Q: What does HSE06+D3(BJ) give for GaAs5 in Cc, #9?
A: The calculated smallest direct gap is 1.124 eV.

Q: What does MS-B86bl give for Ti2Si in I4/mcm, #140?
A: The density of states within about 0.2 eV of the Fermi level is 0.475 states/eV per atom.

Q: What does r2SCAN+rVV10 give for Ta2Sn3Te10 in P-3m1, #164?
A: The lattice constant a is 3.966 Å, the lattice constant c is 33.83 Å, the density is 7.184 g/cm³ and the mean distance to the nearest neighbour is 2.889 Å.

Q: What does PBEsol+DMFT give for Ru4Ni2Pd3 in Immm, #71?
A: The largest lasting moment of a d shell in the paramagnet is 0.227 μB, the largest instantaneous moment of a d shell is 1.611 μB and the mass enhancement of the quasiparticles is 1.409.

Task: estimate the DFT-PBEsol result for AgZn5 in Cmmm, #65.
Answer: volume 14.3 Å³/atom

Q: What does DFT-HSE06 give for RbBr3 in R-3m, #166?
A: The calculated band gap is 3.33 eV.

Task: estimate the MACE-MPA-0 (machine-learned potential) result for WTi4 in C2/m, #12.
Answer: energy of formation 0.01 eV/atom

Task: estimate the DFT-HSE06 result for Ga4SnSe8 in R3m.
Answer: calculated band gap 0.44 eV

Task: estimate the MACE-MPA-0 (machine-learned potential) result for PdIn2 in I4/mcm, #140.
Answer: bulk modulus 67 GPa

Q: What does r2SCAN+D3(BJ) give for RuBi4Br2 in I4/m, #87?
A: The lattice constant c is 6.784 Å, the mean distance to the nearest neighbour is 2.864 Å, the shortest distance from Ru to its first shell of neighbours is 2.769 Å and the longest distance from Ru to its first shell of neighbours is 2.902 Å.

Task: estimate the DFT-PBEsol result for La2AsBi in P4/mmm.
Answer: lowest optical phonon at the zone centre (negative if imaginary) 57.50 cm⁻¹

Q: What does SG4 give for V10Si6C in P-31m, #162 (on the lattice of Mo10Si6C)?
A: The calculated band gap is 0.00 eV.

Task: estimate the r2SCAN0 result for Ba2Mg2PBiO in Cm, #8.
Answer: calculated band gap 2.22 eV

Q: What does MEAM (force field) give for CrCo3 in I4/mmm, #139?
A: The lowest optical phonon at the zone centre (negative if imaginary) is 169.5 cm⁻¹.

Q: What does DFT-HSE06 give for Ag2CdZn3Ga2S8 in P1, #1 (at 6 GPa)?
A: The calculated band gap is 2.93 eV.

Q: What does DFT-HSE06 give for Mg2YPO6 in R3, #146?
A: The energy of formation is -2.75 eV/atom.

Q: What does vdW-DF-cx give for Cr3Ge in Fm-3m (remark: doubtful: it includes the strain energy of another functional's geometry)?
A: The energy of formation is 0.05 eV/atom.

Q: What does DFT-PBEsol give for Y2Mn3CoGe4 in P-4m2, #115?
A: The energy of formation is -0.56 eV/atom.

Task: estimate the optB88-vdW result for NbMoN2 in P-6m2, #187.
Answer: lowest optical phonon at the zone centre (negative if imaginary) 173.4 cm⁻¹

Q: What does GLLB-SC give for Tl2ZnF4 in I4/mmm, #139 (-2% biaxial strain in the (001) plane)?
A: The calculated smallest direct gap is 6.372 eV.

Task: estimate the MS1 result for TiCoGe in P-62m (at 5 GPa).
Answer: density of states within about 0.2 eV of the Fermi level 0.478 states/eV per atom, spin polarisation near the Fermi level 6.25 % and largest spin moment on one atom 0.908 μB

Q: What does PET-MAD-S 1.6 (machine-learned potential) give for Sc5Zn4Al in P4/mmm, #123?
A: The volume is 18.7 Å³/atom.

Task: estimate the SevenNet-0 (machine-learned potential) result for ScTaC2 in Pmmn, #59 (-3% uniaxial strain along [100]).
Answer: energy relative to the unstrained cell 10.05 meV/atom and uniaxial stress, positive in tension -8.647 GPa

Q: What does DFT-HSE06 give for Zr6SiP2 in P-62m, #189?
A: The energy of formation is -1.08 eV/atom.

Q: What does LDA (VWN)+U give for Zr2TiVS8 in P-3m1, #164 (at 4 GPa)?
A: The largest spin moment on one atom is 1.200 μB.

Task: estimate the rev-vdW-DF2 result for HfTa2Te6 in C2/m, #12 (at 3 GPa).
Answer: density of states within about 0.2 eV of the Fermi level 0.539 states/eV per atom

Q: What does DFT-PBEsol give for BeCd3S4 in I-42m, #121 (+2% uniaxial strain along [110], other dimensions held)?
A: The hole mass (harmonic mean over directions) is 0.376 m_e, the energy relative to the unstrained cell is 2.581 meV/atom and the uniaxial stress, positive in tension is 2.131 GPa.

Q: What does r2SCAN+D3(BJ) give for C8H6Se2 in P21/c (remark: without LO-TO splitting)?
A: The top optical phonon is 3237 cm-1.

Q: What does HSE06+D3 give for C2H6O6 in P2_1/c, #14 (remark: without LO-TO splitting)?
A: The top optical phonon is 3189 cm-1.
In experiments on C2H6O6 (P21/c), the highest zone-centre phonon is 3498 cm⁻¹ (295 K, polarized infrared reflectance).

Q: What does DFT-PBEsol give for Fe3Co4Ga in P4/mmm?
A: The energy of formation is -0.13 eV/atom.

Task: estimate the PET-OMat-S (machine-learned potential) result for AgCuAl2Te4 in I-4, #82.
Answer: volume 29.7 Å³/atom

Q: What does vdW-DF3-opt1 give for TiNbSb in Pnma, #62 (remark: doubtful: it includes the strain energy of another functional's geometry)?
A: The energy relative to the I4mm structure is -17.44 meV/atom.